Computed values

SrPbPBr, ultrathin sheet, constrained to the SrPbPI lattice
functional: PBE+D3
remark: doubtful
ionization energy: 6.0 eV

Co2Ni2Cu4Al7 in P3m1, -3.6% biaxial strain in the (0001) plane
functional: MACE-MPA-0 (machine-learned potential)
strain-induced change in total energy: 31.13 meV atom⁻¹
average in-plane stress (tensile positive): -10.22 GPa

In2AlP2As in Cm, +1% uniaxial strain along [010]
functional: LDA
cell volume per atom: 24 Å³/atom

NiSi in Pmmn
functional: BLYP
calculated energy gap: 0.0 eV
observed: NiSi (Pnma): band gap = 0 eV (a metal, no gap)

HfGe2SiO8 in Cmmm, uniaxial [010] strain of +3.6%
functional: PBE
orientationally averaged effective hole mass (harmonic average): 1.956 m₀

cubic antiperovskite Ca3PbO
functional: optB88-vdW
shear modulus (VRH average): 47.53 GPa
aggregate Young's modulus Y (VRH): 111.6 GPa
stiffness matrix element C11: 113.1 GPa
stiffness matrix element C12: 28.91 GPa
stiffness matrix element C44: 51.52 GPa
polycrystalline Poisson's ratio ν (Hill average): 0.174

InGaSSe, ultrathin sheet
functional: HSE06@PBE
remark: doubtful
conduction band minimum below the vacuum level: 4.4 eV

Na5Sr2Bi3 in I4/mmm
functional: PET-OMat-S (machine-learned potential)
lowest optical phonon frequency at Γ (imaginary shown as negative): 16.68 1/cm

Ta2NbCo9 in P4/mmm, at 10 GPa
functional: PBEsol
cell volume per atom: 11 Å³/atom

barium hexaboride in Pm-3m, under biaxial strain of +3% in the (111) plane
functional: AM05
cell volume per atom: 11 Å³/atom
observed: unstrained BaB6 (Pm-3m): volume = 11.11 Å³/atom (diffraction)

Mg2MnSe3 in C2/m
functional: PBEsol
net magnetic moment μ: 0.0 Bohr magnetons per atom

Ga4PAs3 in P-43m
functional: GFN1-xTB (tight binding)
remark: without LO-TO splitting
highest-frequency Γ mode without LO–TO splitting: 289 1/cm